{"formula": "ZrNbCN", "sg": "P4/nmm", "xc": "DFT (r2SCAN)", "bulk resistivity at room temperature [μΩ-cm]": 36}
{"formula": "NaTi2BrCl8", "sg": "P21", "xc": "r2SCAN+U+rVV10", "crystallographic density D_x [g/cm³]": 2.62, "E_compound − E_competing phases [meV per atom]": 13}
{"formula": "Ba3AlN3", "sg": "C2/m", "xc": "hybrid DFT (HSE06)", "computed min. direct gap [eV]": 1.95}
{"formula": "PbThMo10Re2Se6S10", "sg": "P-1", "xc": "DFT (r2SCAN)", "crystallographic density D_x [g/cm³]": 7.24, "E_compound − E_competing phases [meV per atom]": 24, "crystal binding energy relative to isolated atoms [eV per atom]": 5.02}
{"formula": "LaTiN2", "sg": "P4/nmm", "case": "double counting: following, bands: r2scan, kelvin: 600, wavelength: 5000", "xc": "r2SCAN+DMFT at 600 K with no U on the anions, paramagnetic, from the conductivity under 0.5 eV", "DMFT plasma energy from the partial conductivity sum rule with a cutoff of 0.5 eV [eV]": 3.53}
{"formula": "WB", "sg": "Cmcm", "xc": "DFT-PBEsol", "mean atomic volume [A^3/atom]": 10, "measured": "WB (I41/amd): volume 10.27 Å³/atom (diffraction)"}
{"formula": "Ag2BeSiS4(101) surface", "sg": "I-42m", "xc": "DFT (r2SCAN)", "surface energy [J m⁻²]": 0.4}
{"formula": "Sc3AgO", "sg": "Pm-3m", "xc": "DFT (r2SCAN)", "bulk modulus B [GPa]": 110}